{"compound": "Hg3In3As2PSe3", "space_group": "Cm", "method": "HSE06", "average volume per atom [Å³/atom]": 28}
{"compound": "zinc blende BeTe", "method": "r2SCAN", "average volume per atom [Å³/atom]": 23}
{"compound": "L12 Ir₃Ti", "method": "vdW-DF2", "average volume per atom [Å³/atom]": 16, "observed": "volume 14.36 Å³/atom (diffraction)"}
{"compound": "Cu2PtIn", "space_group": "I4/mmm", "method": "PBEsol", "average volume per atom [Å³/atom]": 14}
{"compound": "Pb₅SrTe₆", "space_group": "#12", "method": "r2SCAN", "average volume per atom [Å³/atom]": 35}
{"compound": "ordered ScAl₀.₂₅Ga₀.₇₅", "space_group": "#8", "system": "pressure: 5 GPa", "method": "PBEsol", "average volume per atom [Å³/atom]": 18}
{"compound": "MgSe₂Ti₃Zr₃", "space_group": "#189", "method": "r2SCAN", "average volume per atom [Å³/atom]": 18}
{"compound": "In3Al2P5", "space_group": "I-4m2", "system": "+1% biaxial strain in the (001) plane", "method": "r2SCAN", "average volume per atom [Å³/atom]": 24}
{"compound": "AlLaZn", "space_group": "#44", "system": "biaxially strained by -1% in the (001) plane", "method": "HSE06", "average volume per atom [Å³/atom]": 23}
{"compound": "HfN₂Ni", "space_group": "#141", "method": "PET-OMat-S (machine-learned potential)", "remark": "not the ground state", "average volume per atom [Å³/atom]": 11}
{"compound": "Al₄NiTi", "space_group": "#38", "method": "r2SCAN", "average volume per atom [Å³/atom]": 14}
{"compound": "OZn", "space_group": "#156", "method": "Tersoff (force field)", "average volume per atom [Å³/atom]": 12, "observed": "OZn (P63mc): volume 11.80 Å³/atom (diffraction)"}
{"compound": "AlAs₄GaInV", "space_group": "#6", "system": "+2.4% axial strain in the [100] direction", "method": "PBEsol", "average volume per atom [Å³/atom]": 24}
{"compound": "CsIF2", "space_group": "P63/mmc", "method": "LDA", "average volume per atom [Å³/atom]": 29}
{"compound": "GaLa₇O₁₂", "space_group": "#1", "method": "SevenNet-l3i5 (machine-learned potential)", "average volume per atom [Å³/atom]": 16}
{"compound": "TiRhZn", "space_group": "C2/c", "method": "PET-OMat-S (machine-learned potential)", "average volume per atom [Å³/atom]": 15}